Q: What does sX-LDA give for Sr2AuP (R-3m)?
A: The calculated E_g is 0.68 eV.

Task: estimate the hybrid DFT (HSE06) result for LuSF (Cmcm).
Answer: calculated E_g 3.43 eV

Task: estimate the DFT (PBEsol) result for MgAg2SiS4 (I-42m).
Answer: calculated E_g 1.47 eV

Q: What does hybrid DFT (HSE06) give for Li2MgIn (Fm-3m)?
A: The calculated E_g is 0.00 eV.

Q: What does vdW-DF3-opt2 give for CaLa2SnO (P4/mmm)?
A: The calculated E_g is 0.00 eV.

Task: estimate the B3LYP result for tetradymite (Bi2Te2S) (R-3m) (+1.2% shear strain between [11-20] and [0001]).
Answer: calculated E_g 1.15 eV
As measured, unstrained Bi2Te2S (R-3m) has a band gap of 0.22 eV (polycrystal, from the Seebeck coefficient against temperature).

Q: What does hybrid DFT (HSE06) give for MgHg4Se4Te (I-4m2)?
A: The calculated E_g is 0.25 eV.

Q: What does DFT (r2SCAN) give for Ti2Se (P63/mmc)?
A: The calculated E_g is 0.00 eV.

Q: What does hybrid DFT (HSE06) give for ZnFeSb (P4/nmm) (on the lattice of CuFeSb)?
A: The calculated E_g is 0.00 eV.

Task: estimate the hybrid DFT (HSE06) result for NbMoSi (P-62m).
Answer: calculated E_g 0.00 eV

Q: What does PBEsol+D3(BJ) give for Ag6N2O6SeS (R3)?
A: The calculated E_g is 1.05 eV.

Task: estimate the HSE06+D3(BJ) result for AsBi5 (Cm).
Answer: calculated E_g 0.00 eV

Task: estimate the DFT (r2SCAN) result for ZrMo2O8 (Pmn21) (-1% uniaxial strain along [001]).
Answer: calculated E_g 3.61 eV

Task: estimate the hybrid DFT (HSE06) result for ZnGa3Ge4 (Imm2).
Answer: calculated E_g 0.00 eV

Task: estimate the DFT (PBEsol) result for ordered Sr0.5Ca0.5N6 (F222).
Answer: calculated E_g 3.53 eV

Task: estimate the hybrid DFT (HSE06) result for In3Al2AsSb4 (R3m).
Answer: calculated E_g 0.34 eV

Task: estimate the hybrid DFT (HSE06) result for Pb2CdSn3Se6 (C2/m) (on the lattice of Pb2CdSn3S6).
Answer: calculated E_g 0.26 eV

Task: estimate the optB88-vdW result for SrAlGaS4 (I222).
Answer: calculated E_g 3.15 eV

Q: What does HSEsol+SOC give for MoVB4 (P6/mmm)?
A: The calculated E_g is 0.00 eV.

Task: estimate the hybrid DFT (HSE06) result for BaSr2CaSe4 (P2/m).
Answer: calculated E_g 2.94 eV

Task: estimate the DFT (LDA) result for TiPtS2Se2 (P3m1).
Answer: calculated E_g 0.00 eV

Q: What does rVV10 give for CrSiTe3 (R-3)?
A: The calculated E_g is 0.50 eV.
In the lab, it shows a band gap of 0.4 eV (layered rhombohedral R-3, single crystal, 300 K, UV-visible absorption).

Task: estimate the hybrid DFT (HSE06) result for Cu2Ti (Cmcm).
Answer: calculated E_g 0.00 eV

Q: What does r²SCAN+rVV10 give for Mo2CrS2Se4 (P3m1) (-2% biaxial strain in the (0001) plane) (remark: not the ground state; doubtful: the gap is so narrow that the bands may be crossed or inverted)?
A: The calculated E_g is 0.03 eV.